DFT results

When silicon(IV) oxide in P6_322 is calculated with optB86b-vdW, the mean electron mass is 0.56 m_e. In experiments on SiO2 (amorphous), the electron mass is 0.5 m_e (film, tunnelling effective mass, thermally grown thin oxide, Fowler-Nordheim tunnelling).

We ran r2SCAN+rVV10 on a two-dimensional (2D) nanosheet of dithallium oxide and found that its electron affinity is 3.89 eV.

When IrRh2Pt12 in I4/m (at p = 10 GPa) is calculated with r2SCAN, the density of states within about 0.4 eV of the Fermi level is 1.428 states/eV per atom.

When Ag3AuIn8 in I4/m is calculated with r2SCAN+SOC (remark: doubtful: it includes the strain energy of another functional's geometry), the energy relative to the P422 order is 0.770 meV/atom.

When HfReSe3Te in P3m1 is calculated with rVV10, the density of states within about 0.2 eV of the Fermi level is 0.566 states/eV per atom, the spin polarisation near the Fermi level is 59.93 %, the shear modulus (Hill average) is 21.52 GPa, the Young's modulus (Hill average) is 54.16 GPa, the elastic constant C11 is 94.62 GPa and the elastic constant C12 is 31.11 GPa.

When Mg3NiAu2 in P4/mmm is calculated with PET-OMat-S (machine-learned potential), the energy of formation is -0.45 eV/atom.

When C8H6O4 in P-1 is calculated with rev-vdW-DF2, the volume is 9.4 Å³/atom. As measured, it has a volume of 9.85 Å³/atom (298 K, diffraction).

When K2PtC6N6 in P-31m is calculated with PBEsol, the hole mass (harmonic mean over directions) is 4.272 m_e, the shear modulus (Hill average) is 5.64 GPa, the Young's modulus (Hill average) is 15.11 GPa, the elastic constant C11 is 19.61 GPa and the elastic constant C12 is 11.77 GPa.

When MgZnZr2P4O16 in C2/m is calculated with HSE06 (remark: doubtful: it includes the strain energy of another functional's geometry), the energy of formation is -2.74 eV/atom.

We ran PBEsol on Mn3Co4Al in Cmcm and found that its density of states within about 0.4 eV of the Fermi level is 0.668 states/eV per atom, its spin polarisation near the Fermi level is 71.32 %, its largest spin moment on one atom is 2.721 μB and its energy relative to the I4/mmm order is -1.183 meV/atom.

We ran LDA on IrGe in Pnma (at 12 GPa) and found that its volume is 14.5 Å³/atom. Experiment gives IrGe (Pnma) at ambient pressure a volume of 15.37 Å³/atom (diffraction).

When Nb5Ir4Pd in P4/mmm is calculated with PBEsol, the volume is 15.6 Å³/atom.